DFT results

r2SCAN+U predicts that RbCo(SO4)2 in P-1 has a volume of 14.0 Å3/atom.
r2SCAN meta-GGA predicts that Li9CrN5 in #2 has a volume of 9.0 Å3/atom.
r2SCAN meta-GGA predicts that Li2YScPd2Sn2 in #115 has a volume of 18.1 Å3/atom.
r2SCAN meta-GGA predicts that Y2AuGa7 in #99 has a volume of 19.2 Å3/atom.
r2SCAN+U gives InTiF6 in #2 a volume of 14.1 Å3/atom.
r2SCAN meta-GGA gives BaHI3O9 in #14 a volume of 15.5 Å3/atom. In the lab, it shows a volume of 15.30 Å³/atom (296 K, diffraction).
r2SCAN+rVV10 predicts that C7H17CoF3N5O6S in P21 has a volume of 8.6 Å3/atom.
r2SCAN meta-GGA gives Mg9Ag11Al4 in Cmmm a volume of 17.9 Å3/atom.
r2SCAN meta-GGA predicts that Hf2AgIn in #123 has a volume of 20.3 Å3/atom.
r2SCAN meta-GGA predicts that AuRhSnSe3 in Cmcm has a volume of 23.0 Å3/atom.
r2SCAN+rVV10 predicts that C4H8Br2CdN8 in #14 has a volume of 11.9 Å3/atom.
r2SCAN meta-GGA predicts that Y4PtZn2Al in #166 has a volume of 22.4 Å3/atom.